{"compound": "Ti₃Ni₃PtSb₄", "space_group": "Cm, #8", "method": "DFT (PBEsol)", "volume [Å³ per atom]": 19}
{"compound": "Mg₂Ni₂Si₃", "space_group": "C2/m, #12", "system": "2 GPa", "method": "r2SCAN meta-GGA", "volume [Å³ per atom]": 14}
{"compound": "Ta5VCo10", "space_group": "Immm", "system": "+3% biaxial strain in the (001) plane", "method": "PET-OMat-S (machine-learned potential)", "volume [Å³ per atom]": 13}
{"compound": "Cs₂HfF₄Br₂", "space_group": "C2/m, #12", "method": "DFT (PBEsol)", "volume [Å³ per atom]": 27}
{"compound": "HfTiVTa₂C₅", "space_group": "Pm, #6", "system": "+1.6% isotropic strain within the (001) plane", "method": "r2SCAN meta-GGA", "volume [Å³ per atom]": 11}
{"compound": "C14H18Br2At2N2", "space_group": "P-1", "system": "at 1.5 GPa", "method": "HSE06 hybrid DFT", "volume [Å³ per atom]": 12}
{"compound": "BaPbSn₂O₆", "space_group": "Pmm2, #25", "system": "-1.5% isotropic strain within the (010) plane", "method": "DFT (PBEsol)", "volume [Å³ per atom]": 14}
{"compound": "PbMgSn₃Se₂Te₃", "space_group": "Amm2, #38", "system": "+1% isotropic strain within the (001) plane", "method": "r2SCAN meta-GGA", "volume [Å³ per atom]": 31}
{"compound": "Ba2Y2S5", "space_group": "Ima2", "method": "DFT (PBEsol)", "volume [Å³ per atom]": 29}
{"compound": "Cs₂IrCl₂Br₄", "space_group": "I4/mmm, #139", "method": "DFT (PBEsol)", "volume [Å³ per atom]": 31}
{"compound": "CaNiSi₂", "space_group": "R3̄m, #166", "method": "HISS", "volume [Å³ per atom]": 17}
{"compound": "ordered Sn₀.₂Si₀.₈", "space_group": "I4̄m2, #119", "method": "DFT-LDA", "volume [Å³ per atom]": 22}
{"compound": "MgZn2O3", "space_group": "P3m1", "method": "rigid-ion Morse (force field)", "volume [Å³ per atom]": 12}
{"compound": "OsHBr₂Cl₄", "space_group": "C2/m, #12", "system": "-2% isotropic strain within the (100) plane", "method": "rev-vdW-DF2", "volume [Å³ per atom]": 23}
{"compound": "MgHg₄S₄Te", "space_group": "I4̄m2, #119", "method": "r2SCAN meta-GGA", "volume [Å³ per atom]": 27}
{"compound": "CdIn₇", "space_group": "Fm3̄m, #225", "method": "DFT-LDA", "volume [Å³ per atom]": 24}
{"compound": "Zr4SnC2Sb", "space_group": "P-6m2", "method": "PET-OMat-S (machine-learned potential)", "volume [Å³ per atom]": 18}
{"compound": "Ti₂AuAg", "space_group": "I4/mmm, #139", "method": "EAM (force field)", "volume [Å³ per atom]": 18}
{"compound": "C18H4I4N4S4", "space_group": "P-1", "system": "at 4 GPa", "method": "r²SCAN+rVV10", "volume [Å³ per atom]": 13}
{"compound": "LiLa₂RuO₆", "space_group": "C2/m, #12", "method": "r2SCAN meta-GGA", "volume [Å³ per atom]": 12, "measured": "LiLa2RuO6 (P21/c): volume 12.20 Å³/atom (diffraction)"}
{"compound": "C₁₆H₂₂O₈", "space_group": "P1̄, #2", "method": "PET-OMat-S+D3(BJ) (machine-learned potential)", "volume [Å³ per atom]": 9, "measured": "volume 9.77 Å³/atom (293 K, diffraction)"}
{"compound": "CaMgPb₂P₄", "space_group": "C2, #5", "method": "r2SCAN meta-GGA", "volume [Å³ per atom]": 29}
{"compound": "GeSc₄Se₇", "space_group": "P3̄m1, #164", "method": "rev-vdW-DF2", "volume [Å³ per atom]": 24}
{"compound": "antiperovskite Sc₃PbB", "method": "r2SCAN meta-GGA", "volume [Å³ per atom]": 20, "measured": "volume 19.75 Å³/atom (diffraction)"}